Calculated properties

crystal; space group; system; theory; remark; result; lab value
Sc3YIn2Ga3N9; P31m; -; vdW-DF; doubtful: it includes the strain energy of another functional's geometry; enthalpy of formation -0.87 eV/atom; -
GdNbO4 (gadolinium niobate); No. 141; -; DFT-HSE06; -; computed band gap 5.58 eV; GdNbO4 (monoclinic fergusonite, C2/c): band gap = 4.93 eV (powder, UV-vis diffuse reflectance)
Li2Cs2SiO4; No. 2; -1.2% isotropic strain within the (100) plane; DFT-PBE; -; "d_max from O to its first coordination shell 1.688 angstrom; perpendicular strain ε_⊥ along the (100) normal 0.739 %"; -
ordered W0.5Mo0.5STe; No. 187; -; rev-vdW-DF2; doubtful; "Voigt–Reuss–Hill shear modulus 33.26 GPa; VRH Young's modulus 81.96 GPa; single-crystal elastic constant C11 174.1 GPa; single-crystal elastic constant C12 51.51 GPa; single-crystal elastic constant C13 12.06 GPa; single-crystal elastic constant C33 52.00 GPa"; -
AlGaInAs3; No. 156; -; DFT-PBEsol; -; "ρ 4.921 g/cm^3; average nearest-neighbor distance 2.486 angstrom; a-axis lattice constant 4.094 angstrom; c 20.29 angstrom; As-site bond length averaged over the 4 nearest neighbours 2.518 angstrom"; -
antiperovskite InLa3N; -; at 1 GPa; PBE+D3; -; density of electronic states g(E) within roughly 0.2 eV on either side of the Fermi level 0.514 states/eV per atom; -
Bi2ZnO6; No. 136; +1% isotropic strain within the (001) plane; DFT-PBE; -; perpendicular strain ε_⊥ along the (001) normal -0.757 %; -
rutile-type zirconia; No. 136; +0.5% isotropic strain within the (001) plane; DFT-r2SCAN; -; computed band gap 4.19 eV; unstrained ZrO2 (phase not stated): band gap = 5.8 eV
AgMo; No. 187; -; DFT-PBEsol; -; "ρ 10.67 g/cm^3; average nearest-neighbor distance 2.738 angstrom; a-axis lattice constant 2.738 angstrom; c 4.887 angstrom; Mo-site bond length averaged over the 12 nearest neighbours 2.824 angstrom"; -
CoZr2O5; Cmcm; -; PBE+U; -; cell volume per atom 13.8 Å3/atom; -
Na2Si2O5; P4/mmm; -; DFT-PBE; -; electron effective mass m* 0.40 m0; -
Lu2PCl2Br; No. 10; -; PBE+D3(BJ); -; electron effective mass m* 0.85 m0; -